Calculated properties

PET-OMat-S (machine-learned potential) gives EuIn2Al2 [Imm2] a volume of 25.0 Å³ per atom.

DFT-LDA gives Pb4SSeTe2 [R3m] ((0001)-plane biaxial strain: +3%, cell clamped out of plane) an average nearest-neighbor distance of 3.109 angstrom, a shortest bond length from Se to its first coordination sphere of 3.081 angstrom and a maximum first-shell bond length around selenium of 3.105 angstrom.

DFT (PBEsol) gives MoCSi [I4mm] ((001) in-plane biaxial strain of -0.8%) a cell length a of 2.853 angstrom, a unit cell dimension c of 8.304 angstrom, a mass density of 6.684 g cm⁻³, an average nearest-neighbor distance of 2.264 angstrom, a shortest bond length from C to its first coordination sphere of 2.172 angstrom and a maximum first-shell bond length around carbon of 2.172 angstrom.

DFT-LDA predicts that Cs2SnPbBr3Cl3 [Pmmm] has a theoretical electronic band gap of 0.90 eV.

PBE+D3(BJ) predicts that InVP2Br2 [P-6m2] ((0001) in-plane biaxial strain of +1%) has a cell length a of 3.703 angstrom, a unit cell dimension c of 11.72 angstrom, a mass density of 4.622 g cm⁻³, an average nearest-neighbor distance of 2.603 angstrom, a shortest bond length from In to its first coordination sphere of 2.924 angstrom and a maximum first-shell bond length around indium of 2.924 angstrom.

PBE0@PBE gives BaAlGeH [P3m1] (under uniaxial strain of -2.25% in the [0001] direction) a theoretical electronic band gap of 1.61 eV.

SevenNet-l3i5 (machine-learned potential) gives SiGe7 [Pmm2] (remark: without LO-TO splitting) a highest phonon wavenumber at q = 0 (without LO–TO splitting) of 337 cm⁻¹.

SCAN gives CuAlCr4S8 [F-43m] (P = 12 GPa) a highest spin moment of any atom of 2.883 μB. Experiment gives CuAlCr4S8 (F-43m) at ambient pressure an ordered moment of 2.2 μB (for Cr, 2 K, powder neutron diffraction).

DFT (PBE) predicts that Ge3SSeTe [Cm] has a shortest bond length from S to its first coordination sphere of 2.486 angstrom and a maximum first-shell bond length around sulfur of 2.560 angstrom.

PET-OMAD-S (machine-learned potential) predicts that Ga5AlN6 [Cm] has a ΘD (elastic) of 631.5 K.

rev-vdW-DF2 gives WNbP2Br2 [P-6m2] ((0001) in-plane biaxial strain of +0.8%) a theoretical electronic band gap of 0.00 eV.

PW91 predicts that InAlO3 [P63/mmc] (cell parameters taken from InGaO3) has a lowest q = 0 optical phonon frequency ν_opt (minus sign if imaginary) of 89.83 cm⁻¹.